DFT results

[HSE] wurtzite-derived Zn2PN3, Sb substitutional on P, Sb doping level: 8.33%: calculated maximum gap around the Fermi energy = 3.716 eV, calculated occupied-unoccupied gap = 3.716 eV; vs lab value: undoped Zn2PN3 (Cmc21): band gap = 3.8 eV (powder, 295 K, diffuse reflectance)
[HSE] Cd7Se6Te (R3m, No. 160), neutral Cd vacancy defect (site 7 of 7), 42 atoms/cell (remark: doubtful): calculated maximum gap around the Fermi energy = 1.048 eV